First-principles data

crystal	symmetry	system	functional	remark	result	lab value
rhombohedral SiGe	R-3m, no. 166	+2% biaxial strain in the (0001) plane, other dimensions held	DFT (PBE)	without LO-TO splitting	top optical phonon 443 cm-1	Si0.5Ge0.5 (diamond-type random alloy, Fd-3m): highest zone-centre phonon 490 cm⁻¹ (film, 300 K, Raman scattering)
monoclinic Ge2SiN4	Cc, no. 9	at 8 GPa	DFT (PBE)	doubtful	hole mass (harmonic mean over directions) 1.305 m_e	-
Cu4NH	P-43m	-	DFT (PBEsol)	-	lowest optical phonon at the zone centre (negative if imaginary) 68.75 cm⁻¹	-
calcite-type FeBO3	-	-	MACE-MPA-0 (machine-learned potential)	not the ground state	volume 9.3 Å³/atom	volume 8.95 Å³/atom (diffraction)
orthorhombic NiAl	Pmmn, no. 59	on the lattice of NiSi	RPBE	-	density of states within about 0.2 eV of the Fermi level 0.543 states/eV per atom; mean Fermi velocity 5.028 10⁵ m/s	-
Cs2ThF6	P-62m	-	r2SCAN meta-GGA	-	shear modulus (Hill average) 18.27 GPa; Young's modulus (Hill average) 48.28 GPa; elastic constant C11 66.91 GPa; elastic constant C12 36.49 GPa; elastic constant C13 21.66 GPa	-
orthorhombic GeHf2O6	C222, no. 21	+1.5% biaxial strain in the (100) plane, other dimensions held	HSE06@PBE	-	theoretical band gap 5.91 eV	-
Ge3SiO8	P2	+4.5% shear strain between [001] and [010]	PET-OMat-S+D3(BJ) (machine-learned potential)	-	energy relative to the unstrained cell 7.771 meV/atom; shear stress 6.153 GPa	-
orthorhombic TiCoCuAl	Pmm2, no. 25	-	EAM (force field)	doubtful: it relaxed to a cell whose proportions differ from the given one's by over 8%	volume 14.3 Å³/atom	-
InSbSe2Te	R3m	-	r2SCAN+D3(BJ)	-	shear modulus (Hill average) 16.14 GPa; Young's modulus (Hill average) 41.91 GPa; elastic constant C11 80.35 GPa; elastic constant C12 34.44 GPa; elastic constant C13 18.61 GPa	-
trigonal PdCu7In4	P-3m1, no. 164	+1% uniaxial strain along [11-20]	DFT (PBEsol)	-	mean transverse strain -0.414 %	-
monoclinic Pt3NiGeSi3	Pm, no. 6	+2% uniaxial strain along [001]	r2SCAN+rVV10	-	density of states within about 0.2 eV of the Fermi level 0.290 states/eV per atom	-